At the PBE level, Si substituting for B in zinc-blende BP (F-43m) (1 in 27) shows a lattice constant a of 4.576 Å, an average bond length at the dopant site (4 nearest neighbors) of 2.175 Å and a ΔV/V (per-atom volumes) of 1.817 %.

According to PBEsol, monoclinic ZnWO<sub>4</sub> has a lattice constant a of 4.671 Å, a length of lattice vector b of 5.718 Å, a cell length c of 4.927 Å, a calculated density of 7.905 g/cm³, an average nearest-neighbor distance ⟨d<sub>NN</sub>⟩ of 1.881 Å and a lattice angle β of the conventional cell of 90.61 °. In the lab, it shows a = 4.689 Å (single crystal, 293 K, single-crystal X-ray diffraction, on the paper's own axes) and a density of 7.87 g/cm³.

At the PBEsol level, a Ca<sub>Sc</sub> center in ScCuOTe (Pmm2, orthorhombic) (12.5% Ca substitution) shows a lattice constant a of 3.831 Å, a length of lattice vector b of 4.113 Å, a cell length c of 4.582 Å, an average bond length at the dopant site (2 nearest neighbors) of 2.203 Å and a ΔV/V (per-atom volumes) of 1.981 %.

According to PBEsol, Si substituting for In in wurtzite InAs (P63mc) (12.5% Si) has a lattice constant a of 4.285 Å, a cell length c of 6.914 Å, an average bond length at the dopant site (4 nearest neighbors) of 2.440 Å and a ΔV/V (per-atom volumes) of -2.611 %.

According to PBEsol, In<sub>2</sub>Ga<sub>4</sub>P<sub>3</sub>As<sub>3</sub> (P1, triclinic) has a lattice constant a of 6.955 Å, a length of lattice vector b of 6.961 Å, a cell length c of 6.970 Å, a calculated density of 4.971 g/cm³, an average nearest-neighbor distance ⟨d<sub>NN</sub>⟩ of 2.414 Å and an In–neighbour distance averaged over the 4 closest atoms of 2.574 Å.

According to rev-vdW-DF2, CrTaS<sub>4</sub> (P-6m2, hexagonal) has a lattice constant a of 3.192 Å and a cell length c of 12.05 Å.

At the r2SCAN level, a Zr<sub>Hf</sub> center in ordered Hf<sub>0.5</sub>Ti<sub>0.5</sub>S<sub>2</sub> (Cmmm, orthorhombic) (on 1 of 4 sublattice sites) shows a lattice constant a of 8.405 Å, a length of lattice vector b of 8.464 Å, a cell length c of 3.575 Å, an average bond length at the dopant site (6 nearest neighbors) of 2.541 Å and a ΔV/V (per-atom volumes) of 0.458 %.

According to PBEsol, GaNO4 (I-4) has a lattice constant a of 4.535 Å and a cell length c of 6.457 Å.

At the PBEsol level, rock-salt TiC (Fm-3m) shows a lattice constant a of 4.293 Å, a calculated density of 5.026 g/cm³, an average nearest-neighbor distance ⟨d<sub>NN</sub>⟩ of 2.147 Å and a Ti–neighbour distance averaged over the 6 closest atoms of 2.147 Å. When it is measured, a = 4.31 Å (fcc, 298 K) and the density is 4.9 g/cm³ (fibre).

According to PBEsol, Si<sub>2</sub>CGe (I-42d, tetragonal) has a lattice constant a of 4.969 Å, a cell length c of 9.603 Å, a calculated density of 3.945 g/cm³, an average nearest-neighbor distance ⟨d<sub>NN</sub>⟩ of 2.044 Å and a Ge–neighbour distance averaged over the 4 closest atoms of 2.357 Å.

According to PBEsol, ordered Si<sub>0.25</sub>Ge<sub>0.75</sub>O<sub>2</sub> (Immm, orthorhombic) has a lattice constant a of 5.674 Å, a length of lattice vector b of 6.167 Å and a cell length c of 6.188 Å.

At the PBE level, an Al<sub>Zn</sub> center (site 4 of 4) in ordered Mg<sub>0.2</sub>Zn<sub>0.8</sub>O (R3m, rhombohedral) (on 1 of 12 sublattice sites) shows a lattice constant a of 3.272 Å, a cell length c of 39.87 Å, an average bond length at the dopant site (4 nearest neighbors) of 1.819 Å and a ΔV/V (per-atom volumes) of -0.211 %.

According to PBE+D3(BJ), ordered W<sub>0.75</sub>Mo<sub>0.25</sub>S<sub>0.75</sub>Se<sub>1.25</sub> (P3m1, trigonal) has a lattice constant a of 3.230 Å and a cell length c of 25.08 Å.

At the PBE level, a Sn<sub>Sb</sub> center in Ga<sub>3</sub>PAsSb (P3m1, trigonal) (on 1 of 4 sublattice sites) shows a lattice constant a of 4.095 Å, a cell length c of 10.22 Å, an average bond length at the dopant site (4 nearest neighbors) of 2.615 Å and a ΔV/V (per-atom volumes) of -0.274 %.

At the LDA level, an As<sub>Ge</sub> center (next to 1 Ge and 3 Sn) in ordered Sn<sub>0.25</sub>Si<sub>0.25</sub>Ge<sub>0.5</sub> (P3m1, trigonal) (12.5% As doping, +2% biaxial strain in the (0001) plane) shows a lattice constant a of 4.146 Å, a cell length c of 6.667 Å, an average bond length at the dopant site (4 nearest neighbors) of 2.603 Å and a ΔV/V (per-atom volumes) of -0.538 %.

At the PBE level, fcc Co shows a lattice constant a of 3.526 Å, a calculated density of 8.929 g/cm³, an average nearest-neighbor distance ⟨d<sub>NN</sub>⟩ of 2.493 Å and a minimum atomic pair distance r<sub>min</sub> of 2.493 Å. In the lab, it shows a = 3.54 Å (fcc, 298 K) and a density of 8.8 g/cm³ (fcc, 298 K).

According to PBEsol, SnSi<sub>4</sub>C (P3m1, trigonal) ((0001) biaxial strain ε<sub>∥</sub> = -1.6%, ordered-cell indexing) has a lattice constant a of 3.613 Å and a cell length c of 9.577 Å.

According to PBEsol, alpha-LiFeO2-type LiInO<sub>2</sub> has a lattice constant a of 4.339 Å, a cell length c of 9.269 Å, a calculated density of 5.852 g/cm³, an average nearest-neighbor distance ⟨d<sub>NN</sub>⟩ of 2.174 Å and a minimum atomic pair distance r<sub>min</sub> of 2.174 Å. In experiments on it, a = 4.3, c = 9.32 Å (tetragonal α-LiFeO2 structure).

At the PBE level, Pb substituting for As in NaSn2As2 (R-3m) (1 in 14) shows a lattice constant a of 4.116 Å, a cell length c of 27.83 Å, an average bond length at the dopant site (3 nearest neighbors) of 2.975 Å and a ΔV/V (per-atom volumes) of 1.922 %.

According to PBE, a Zn<sub>Lu</sub> center in LuAlO<sub>3</sub> (R3m, rhombohedral) (on 1 of 7 sublattice sites) has a lattice constant a of 3.348 Å, a cell length c of 17.72 Å, an average bond length at the dopant site (6 nearest neighbors) of 2.175 Å and a ΔV/V (per-atom volumes) of -1.809 %.

At the PBEsol level, ordered MgSe<sub>0.75</sub>Te<sub>0.25</sub> (Cm, monoclinic) (-1.5% in-plane biaxial strain, (001)-oriented (hexagonal parent {10-11})) shows a lattice constant a of 15.50 Å, a length of lattice vector b of 4.244 Å and a cell length c of 7.510 Å.

At the PBEsol level, CuPd (R-3m, rhombohedral) shows a lattice constant a of 4.190 Å, a cell length c of 5.130 Å, a calculated density of 10.86 g/cm³, an average nearest-neighbor distance ⟨d<sub>NN</sub>⟩ of 2.565 Å and a Pd–neighbour distance averaged over the 8 closest atoms of 2.566 Å.

According to PBE, Ba2HfTaO6 (P4/mmm) has a lattice constant a of 4.155 Å and a cell length c of 8.320 Å.

At the r2SCAN level, NiAs-type TiS shows a lattice constant a of 3.266 Å and a cell length c of 6.418 Å. Measurements on it find a = 3.31 Å (NiAs type).